Computed values

Zn3BeSe4 (I-42m), Se on Zn's site, site 4d at 0 0.5 0.25 / r2SCAN with HSE06 band edges (remark: further charges may be stable) / number of unpaired electrons in the +2 charge state: 0.00 / number of unpaired electrons in the +1 charge state: 1 / number of unpaired electrons in the 0 charge state: 0.00 / number of unpaired electrons in the -1 charge state: 1 / number of unpaired electrons in the -2 charge state: 0.00
La₅O₂NS₄ (C2/m), missing O atom (V_O), site 4i at 0.5 0 0.09 / DD-RSH-CAM (remark: further charges may be stable) / E(2+/+) - E_VBM: 1.63 eV / E_CBM - E(2+/+): 1.03 eV / E(+/0) - E_VBM: 2.42 eV / E_CBM - E(+/0): 0.24 eV
PdRhMg₄(100) slab (P4/mmm), top layer half a plane of Mg₂Pd, then Mg₂Rh / r2SCAN meta-GGA / vacuum work function: 3.67 eV
Sr5CaO6 (C2/m), (111) surface, ending in Sr2O2 over SrCaO2, from the bulk band edges / r2SCAN meta-GGA / E_vac − E_VBM: 3.97 eV
CaSO₄·2H₂O (C2/c) / HSE06 hybrid DFT / theoretical monolayer energy gap: 6.82 eV
Ru₂LaP₂ (I4/mmm) / r2SCAN meta-GGA / theoretical VBM–CBM gap: 0.00 eV; vs measured: band gap 0 eV (a metal, no gap)
HfO2 (Pca21), Si on Hf's site next to Zr on Hf's site / PBE0 / E(+/0) - E_VBM: 1.36 eV / E(0/-) - E_VBM: 5.34 eV / E(-/2-) - E_VBM: 5.45 eV
NiBF₅(110) slab (C2/c), top layer F, then B, F and F, from the bulk band edges / HSE06 hybrid DFT / EA: 4.60 eV
PtSm₂BaO₅ (P4/mbm), Pm incorporated on the Sm sublattice (Pm_Sm), in the growth that favours it most / r2SCAN with HSE06 band edges (remark: further charges may be stable) / defect formation enthalpy with the Fermi energy at midgap: -0.08 eV
HfS2Cl2 (C2/m) / r2SCAN+rVV10 / theoretical lowest direct bandgap: 1.85 eV / theoretical band gap with SOC: 1.85 eV
Bi₂Te₀.₇₃₃Se₂.₂₆₇ (R3̄m), configurationally random alloy / r2SCAN+rVV10 / volume per atom: 30.6 A^3/atom
Ga₆Fe₆Y(011) slab (Immm), top layer 2 Fe, then 2 Ga / r2SCAN meta-GGA / vacuum work function: 3.98 eV
strontium trisulfide (SrS₃) (P4̄2₁m), missing S atom (V_S), site 4e at 0.18 0.68 0.47 / r2SCAN with HSE06 band edges (remark: further charges may be stable) / number of unpaired electrons in the +1 charge state: 1 / number of unpaired electrons in the 0 charge state: 0.00 / number of unpaired electrons in the -1 charge state: 1
indium monoselenide (InSe) (Pnnm), (010) surface plane, top layer Se, then In / r2SCAN+rVV10 / shift of the outer Se atoms toward the vacuum, relative to the slab midplane: 0.55 angstrom
tetragonal BTO(100) slab (P4mm), top layer BaO, then TiO₂, from the bulk band edges / HSE06 hybrid DFT / EA: 0.23 eV; vs measured: BaTiO3 (P4mm): electron affinity 3.82 eV
Pu₂NBr₃ (C2/m) / r2SCAN+rVV10 / nearest-neighbour Pu–N distance: 2.28 angstrom / nearest-neighbour Pu–Br distance: 2.96 angstrom